DFT results

Ba2Al4Si3Sn (P-4m2) | PBEsol | volume 22.6 Å³ per atom
Al3GaP2As2 (Amm2), +1.6% uniaxial strain along [100] | PBEsol | volume 21.7 Å³ per atom
tetragonal Rh<sub>2</sub>PdZn<sub>3</sub> (P4/mmm), +0.5% (100) biaxial strain | r2SCAN | volume 13.5 Å³ per atom
Ga2S3 (R-3) | PBEsol | volume 18.5 Å³ per atom [experimental value: Ga2S3 (Cc): volume = 21.34 Å³/atom (294 K, diffraction)]
tetragonal YIn<sub>4</sub>P<sub>5</sub> (I-4m2) | PBEsol | volume 26.4 Å³ per atom
orthorhombic LaZr<sub>2</sub>CoIr (Cmcm) | HSE06 | volume 21.2 Å³ per atom
orthorhombic ordered Al<sub>2</sub>Hf<sub>0.5</sub>Ti<sub>0.5</sub>O<sub>5</sub> (Amm2) | BEEF-vdW | volume 10.9 Å³ per atom
cubic Ba<sub>6</sub>ZrSe<sub>2</sub>S<sub>6</sub> (Fm-3m) | PET-OMAD-S+D3(BJ) (machine-learned potential) | volume 32.0 Å³ per atom
Hg3Se2Te (Cm) | N12 | volume 31.5 Å³ per atom
gamma-selenium(IV) oxide | PET-MAD-S 1.6+D3(BJ) (machine-learned potential) | volume 14.0 Å³ per atom [experimental value: SeO2 (P42/mbc): volume = 14.65 Å³/atom (173 K, diffraction)]
monoclinic ordered PbS<sub>0.75</sub>Se<sub>0.25</sub> (C2/m) | r2SCAN | volume 27.3 Å³ per atom
ScRu3B2 (P6/mmm) | GAM | volume 12.5 Å³ per atom
tetragonal Ag<sub>2</sub>Cu<sub>3</sub>Zn (P4/mmm) | PET-OMat-S (machine-learned potential) | volume 14.2 Å³ per atom
In2CoNiSb2 (R3m), -1% biaxial strain in the (10-10) plane | PET-OMat-S (machine-learned potential) | volume 20.0 Å³ per atom
rhombohedral HgPb<sub>3</sub>Se<sub>3</sub>Te (R3m) | optPBE-vdW | volume 33.3 Å³ per atom
tetragonal CrNi<sub>2</sub>PtN (P4/mmm) | HSE06 (remark: doubtful) | volume 11.6 Å³ per atom